Calculated properties

- Ba4Ge3S9Cl2 [P63]: PBE+D3 energy of formation -1.48 eV/atom
- B2O10Pb4S [P21/c], using the r²SCAN-relaxed structure: an optimally tuned hybrid with spin-orbit coupling calculated least direct gap 4.91 eV; vs lab value: band gap 4.03 eV (monoclinic)
- ZrSeS [P3m1]: HSE energy of formation -1.65 eV/atom
- Ba3ClO10P3 [Pca21]: vdW-DF3-opt2 lattice constant a 14.189 Å, lattice constant b 5.571 Å, lattice constant c 14.167 Å; vs lab value: a = 14.277, b = 5.597, c = 14.159 Å (293 K, diffraction, on the paper's own axes)
- Ba2NiO6W [Fm-3m]: r2SCAN+rVV10 energy of formation -2.69 eV/atom
- chalcopyrite AgGaS2: OFR2 energy of formation -0.55 eV/atom; vs lab value: formation enthalpy -302.8 kJ/mol (298 K, EMF)
- kesterite-type Cu2S4SnZn: revPBE+D3 energy of formation -0.43 eV/atom; vs lab value: formation enthalpy -468 kJ/mol (at 298 K, by reaction calorimetry from simple sulphides)
- FeB-type PtY: revTPSS volume 21.7 Å³/atom